Task: estimate the MACE-MPA-0 (machine-learned potential) result for WTa5Cr2N8 (C2/m, #12).
Answer: bulk modulus 354 GPa

Task: estimate the GGA-PBEsol result for PbSiGe2 (P-4m2) (on the lattice of SnSiGe2).
Answer: bulk modulus 70 GPa

Q: What does GGA-PBE give for SnC5Si2 (P3m1)?
A: The bulk modulus is 177 GPa.

Q: What does Stillinger-Weber (force field) give for Hg2ZnS2Se (I-4m2, #119)?
A: The bulk modulus is 67 GPa.

Task: estimate the GFN1-xTB (tight binding) result for In2PAs (I-42d, #122).
Answer: bulk modulus 60 GPa

Task: estimate the PBE+D4 result for In3P2As (Imm2, #44).
Answer: bulk modulus 61 GPa

Task: estimate the PET-MAD-S 1.6+D3(BJ) (machine-learned potential) result for Sc4GaN5 (I4/mmm, #139).
Answer: bulk modulus 209 GPa

Q: What does SevenNet-0 (machine-learned potential) give for Al4P2AsSb (P-42m)?
A: The bulk modulus is 75 GPa.

Task: estimate the PET-OMAD-S (machine-learned potential) result for LaTaO4 (C2/c, #15).
Answer: bulk modulus 129 GPa

Task: estimate the SevenNet-0 (machine-learned potential) result for Al2GaBNAs3 (Amm2).
Answer: bulk modulus 76 GPa

Task: estimate the PET-MAD-S 1.6 (machine-learned potential) result for Al5GaN6 (P31m, #157).
Answer: bulk modulus 193 GPa

Task: estimate the PET-OMat-S (machine-learned potential) result for YLaAl2Si2 (Imm2).
Answer: bulk modulus 80 GPa

Q: What does MACE-MPA-0 (machine-learned potential) give for WAg (Cmmm, #65) (remark: doubtful: it relaxed to a cell whose proportions differ from the given one's by over 8%)?
A: The bulk modulus is 201 GPa.

Q: What does GGA-PBE give for K2RuMoO6 (P4/mmm, #123)?
A: The bulk modulus is 171 GPa.

Task: estimate the GGA-PBEsol result for MoN (P6_3/mmc, #194).
Answer: bulk modulus 383 GPa
Experimentally, MoN (P63mc) has a bulk modulus of 345 GPa (powder, synchrotron X-ray diffraction in a diamond anvil cell).

Q: What does GFN1-xTB (tight binding) give for Ge (P43212)?
A: The bulk modulus is 59 GPa.
Experiment gives it a bulk modulus of 76 GPa (Ge-III, st12, pressure derivative fixed at 5, compression).

Q: What does r²SCAN give for SiZrCN (P4/mmm, #123)?
A: The bulk modulus is 211 GPa.

Q: What does RPBE give for Zn2STe (R3m, #160)?
A: The bulk modulus is 49 GPa.

Q: What does optB88-vdW give for wurtzite SiGe (P63mc)?
A: The bulk modulus is 71 GPa.

Task: estimate the PET-OMAD-S (machine-learned potential) result for Cd3Be3S4Se2 (P3m1, #156).
Answer: bulk modulus 65 GPa

Q: What does r²SCAN give for HfSe2 (P2_1/c, #14)?
A: The bulk modulus is 64 GPa.

Task: estimate the PET-OMat-S (machine-learned potential) result for Cd5HgS5Se (P31m, #157).
Answer: bulk modulus 51 GPa

Task: estimate the PET-OMat-S (machine-learned potential) result for Pd3AgSn (R3m, #160).
Answer: bulk modulus 100 GPa

Task: estimate the PET-OMat-S (machine-learned potential) result for CoNi7Si4 (P-3m1, #164).
Answer: bulk modulus 207 GPa